DFT results

crystal, space group, system, experiment, theory, remark, result
hexagonal Ti12In2TlSn, P-6m2, +0.75% uniaxial strain along [0001], -, PBEsol, -, mean transverse normal strain -0.191 %
hexagonal ordered Ge0.75Si0.25, P-6m2, -, -, GFN1-xTB (tight binding), -, V/N 23.7 Å3/atom
cubic Ti4C3N, Pm-3m, -, -, PET-MAD-S 1.6 (machine-learned potential), -, lowest optical phonon frequency at Γ (imaginary shown as negative) 252.8 cm⁻¹
CrPt2CoO4, P-1, -, -, LDA, -, DOS near EF (about ±0.4 eV) 0.309 states/eV per atom; maximum atom-resolved spin moment 2.507 μ_B
trigonal Hf3Mo2WC3N3, P31m, -2% biaxial strain in the (0001) plane, -, MACE-MPA-0 (machine-learned potential), -, "ΔE vs. the undeformed cell 14.10 meV atom⁻¹; average in-plane normal stress (+ tensile, − compressive) -10.46 GPa"
Ti3NiSi4, Pm, +1.5% uniaxial strain along [010], -, PBEsol, -, DOS near EF (about ±0.2 eV) 0.475 states/eV per atom
trigonal Ge5C3, P3m1, -, -, r2SCAN, -, DOS near EF (about ±0.2 eV) 0.312 states/eV per atom
MgHfSi2O7, C2, "+2.4% biaxial strain in the (010) plane, other dimensions held", -, r2SCAN+D3(BJ)-ATM, -, electron band mass 0.61 m_e
orthorhombic Sn2HfTiO6, Amm2, -, -, PW91, -, hole effective mass (harmonic mean over directions) 0.540 m_e
CaMnSSe, R3m, -, -, PET-OMat-S (machine-learned potential), not the ground state; without LO-TO splitting, highest Γ-point phonon frequency 237 cm⁻¹
La2NiSiS6, P4/mmm, -, -, HSEsol, -, theoretical band gap 0.00 eV
CdPbO2, -, sheet, -, PBEsol, -, theoretical band gap 1.48 eV
tetragonal NaFeAs, P4/nmm, "-3% biaxial strain in the (001) plane, other dimensions held", -, PBE, -, total magnetic moment per atom 0.00 μB per atom
trigonal Ga2AlN3, P3m1, -, -, PET-OMat-S (machine-learned potential), -, V/N 11.4 Å3/atom
Ti2Fe4SnC, P4/mmm, at 2.5 GPa, -, LDA, -, lowest optical phonon frequency at Γ (imaginary shown as negative) -284.0 cm⁻¹
klockmannite CuSe, -, "+1.5% biaxial strain in the (0001) plane, other dimensions held", -, PBE, -, theoretical band gap 0.00 eV
tetragonal CaPbZrHfO6, I-4, -, -, PBEsol, -, theoretical band gap 3.33 eV
rhombohedral CaPbF4, R-3m, +2% biaxial strain in the (0001) plane, -, PBEsol, -, lowest optical phonon frequency at Γ (imaginary shown as negative) 82.97 cm⁻¹; ⟨ε∞⟩ 2.875; long-wavelength index of refraction (isotropic average) 1.696; double refraction (ne − no) 0.003
rhombohedral ordered Ga0.5Al0.5Sb, R3m, +0.5% biaxial strain in the (0001) plane, -, PET-MAD-S 1.6 (machine-learned potential), -, "ΔE vs. the undeformed cell 0.485 meV atom⁻¹; average in-plane normal stress (+ tensile, − compressive) 0.530 GPa"
BaHfCCl, R3m, -, -, PBE, -, DOS near EF (about ±0.2 eV) 0.372 states/eV per atom; mean Fermi velocity ⟨vF⟩ 4.834 10⁵ m/s
alpha-quartz GeO2, P3221, -, volume 13.53 Å³/atom (diffraction), rigid-ion Morse (force field), -, V/N 16.6 Å3/atom
ZrNbSi4, F222, -, -, PET-OMat-S (machine-learned potential), -, enthalpy of formation -0.53 eV/atom
tetragonal Li2ZrWO6, P4/m, -, -, PBE+U, -, bulk modulus B0 134 GPa
monoclinic Li2HfO3, C2/m, -, -, PBEsol, -, V/N 10.6 Å3/atom